First-principles data

InSe (indium monoselenide) (C2/m, #12), +2% uniaxial strain along [100]
functional: DFT (LDA)
remark: doubtful: the k-points may have missed a band edge, or a crossing of bands
calculated smallest direct gap: 1.181 eV
measured: unstrained InSe (rhombohedral, R3m): smallest direct gap 1.35 eV

strontium titanium lead oxide (Sr₃TiPbO₇) (I4mm, #107)
functional: HSEsol
mean electron mass: 0.47 m_e

Sn₂Ca₄S₃O₅ (Pm, #6), +1% biaxial strain in the (001) plane
functional: PBE0-1/3
calculated smallest direct gap: 3.174 eV

Cs₂IrF₆ (cesium hexafluoroiridate(IV)) (P3̄m1, #164)
functional: DFT (r2SCAN)
volume: 18.7 Å³/atom
measured: volume 18.78 Å³/atom (296 K, diffraction)